{"compound": "rock-salt RbCl", "space_group": "Fm-3m, #225", "system": "at 2 GPa", "measured": "RbCl (Fm-3m): highest zone-centre phonon 118 cm⁻¹ (film, far-infrared transmission)", "method": "DFT (PBEsol)", "remark": "without LO-TO splitting", "ω_max(Γ) [cm⁻¹]": 141}
{"compound": "YZnPb", "space_group": "F-43m, #216", "method": "DFT (PBEsol)", "remark": "without LO-TO splitting", "ω_max(Γ) [cm⁻¹]": 175}
{"compound": "CdTe", "system": "+3% biaxial strain in the (001) plane, other dimensions held", "measured": "unstrained CdTe (F-43m): highest zone-centre phonon 141 cm⁻¹ (Raman scattering)", "method": "DFT (LDA)", "remark": "without LO-TO splitting", "ω_max(Γ) [cm⁻¹]": 134}
{"compound": "ZnTe", "space_group": "F-43m", "system": "at 3 GPa", "measured": "ZnTe (zinc blende, F-43m) at ambient pressure: highest zone-centre phonon 177 cm⁻¹ (single crystal, 300 K, off-resonance Raman)", "method": "DFT (PBEsol)", "remark": "without LO-TO splitting", "ω_max(Γ) [cm⁻¹]": 199}
{"compound": "ZnSe", "system": "-1% biaxial strain in the (111) plane", "measured": "unstrained ZnSe (zincblende, F-43m): highest zone-centre phonon 207 cm⁻¹ (Raman scattering)", "method": "DFT (PBEsol)", "remark": "without LO-TO splitting", "ω_max(Γ) [cm⁻¹]": 216}
{"compound": "Pb2SnSe3", "space_group": "I4/mmm", "method": "DFT (PBEsol)", "remark": "without LO-TO splitting", "ω_max(Γ) [cm⁻¹]": 126}
{"compound": "Cu2RhPt", "space_group": "I4/mmm, #139", "method": "DFT (PBEsol)", "remark": "without LO-TO splitting", "ω_max(Γ) [cm⁻¹]": 257}
{"compound": "KLaTe2", "space_group": "R-3m, #166", "method": "DFT (PBEsol)", "remark": "without LO-TO splitting", "ω_max(Γ) [cm⁻¹]": 146}